{"compound": "kesterite-type Cu2ZnSnS4", "system": "-3.6% uniaxial strain along [110]", "method": "vdW-DF2", "V/N [Å³ per atom]": 23, "measured": "unstrained Cu2ZnSnS4 (I-4): volume 20.02 Å³/atom (293 K, diffraction)"}
{"compound": "Al3B4P5As2", "space_group": "Imm2", "method": "PET-OMAD-S+D3(BJ) (machine-learned potential)", "K0 [GPa]": 119}
{"compound": "BaP2HfO6", "space_group": "R-3", "method": "r²SCAN", "θD from elastic constants [K]": 373.9}
{"compound": "SnTiSe4", "space_group": "P-42c, no. 112", "system": "on the lattice of SnGeSe4", "method": "r²SCAN", "mean nearest-neighbor separation [Å]": 2.425, "mean Ti-site bond distance (CN = 4) [Å]": 2.401}
{"compound": "Sr2CuPd3P4", "space_group": "P-4m2, no. 115", "method": "PET-OMat-S (machine-learned potential)", "second-order elastic constant C44 [GPa]": 46.90, "Hill-averaged Poisson ratio": 0.323, "speed of sound (longitudinal, polycrystalline) [km/s]": 4.783, "transverse acoustic velocity vT in polycrystalline form [km/s]": 2.446, "θD from elastic constants [K]": 310.3}
{"compound": "NbWAu8", "space_group": "P4/m", "system": "on the lattice of NbWPd8", "method": "GGA-PBEsol", "DOS near EF (about ±0.2 eV) [states/eV per atom]": 0.888}
{"compound": "Cr3NiAl4", "space_group": "P4/mmm, no. 123", "method": "GGA-PBEsol", "V/N [Å³ per atom]": 13}
{"compound": "Ag2HgGeSe2Te2", "space_group": "P1, no. 1", "system": "P1 order with 50% unlike pairs", "method": "GGA-PBEsol", "formation energy from the elements [eV per atom]": -0.1}
{"compound": "alpha-SrAl2O4", "system": "-1.5% biaxial strain in the (100) plane", "method": "RS-DDH", "calculated energy band gap [eV]": 7.6, "measured": "unstrained SrAl2O4 (P21): band gap 6.5 eV"}
{"compound": "TaSnTeS2Se", "space_group": "Cm", "method": "HSE03", "calculated energy band gap [eV]": 0.0}
{"compound": "Co4NiVS8", "space_group": "R3m, no. 160", "system": "+3% biaxial strain in the (0001) plane", "method": "GGA-PBEsol", "DOS near EF (about ±0.4 eV) [states/eV per atom]": 0.514, "spin polarization around the Fermi energy [%]": -12.89, "max. atomic spin moment ms [μB]": 0.919, "energy difference ΔE with respect to the unstrained lattice [meV/atom]": 17.72, "mean in-plane stress σ∥ (positive = tensile) [GPa]": 6.490}
{"compound": "Au2GaAl2", "space_group": "Cmc21, no. 36", "method": "GGA-PBEsol", "V/N [Å³ per atom]": 17}
{"compound": "NiPtIn3", "space_group": "P2/m, no. 10", "method": "PET-OMat-S (machine-learned potential)", "lowest q = 0 optical phonon frequency ν_opt (minus sign if imaginary) [1/cm]": 56.22}
{"compound": "TiCu2Zn", "space_group": "P4/mmm", "method": "MACE-MPA-0 (machine-learned potential)", "remark": "doubtful: it relaxed to a cell whose proportions differ from the given one's by over 8%; without LO-TO splitting", "highest phonon wavenumber at q = 0 (without LO–TO splitting) [1/cm]": 226}
{"compound": "Ti3Mo5", "space_group": "P4/mmm", "method": "r²SCAN", "DOS near EF (about ±0.2 eV) [states/eV per atom]": 1.050}
{"compound": "ordered CoNiGe0.5Si0.5", "space_group": "P4mm, no. 99", "system": "on the lattice of Pt2Ni2GeSi", "method": "DFT-LDA", "total magnetic moment per atom [μB/atom]": 0.2}